Simulation summary

[r2SCAN, from the Fermi surface] OsBaSi (space group #129): mean plasma frequency in r2SCAN = 2.28 eV
[r2SCAN, from the Fermi surface] HfTe2 (space group P-3m1): mean plasma frequency in r2SCAN = 1.79 eV
[r2SCAN, from the Fermi surface] 1T-IrTe₂: mean plasma frequency in r2SCAN = 5.18 eV [experiment: plasma energy = 4.84 eV (roughly, in the basal plane, at 300 K, by optical reflectance, on a single crystal)]